Formula & Symmetry & System & Method & Result & measured \\
\hline
Sr$_{2}$Ti$_{2}$O$_{3}$Se$_{3}$ & Cmmm & under 1.5 GPa & PBE & length of lattice vector a 7.568 Å; lattice parameter b 9.411 Å; c-axis lattice parameter 5.174 Å; mass density 5.010 g/cm³; ⟨d$_{NN}$⟩ 2.357 Å; shortest bond length from O to its first coordination sphere 1.935 Å & - \\
cubic Sr2NiWO6 & Fm-3m & - & MACE-MPA-0 (machine-learned potential) & atomic volume 13 Å3/atom & Sr2NiWO6 (I4/m): volume = 12.22 Å³/atom (diffraction) \\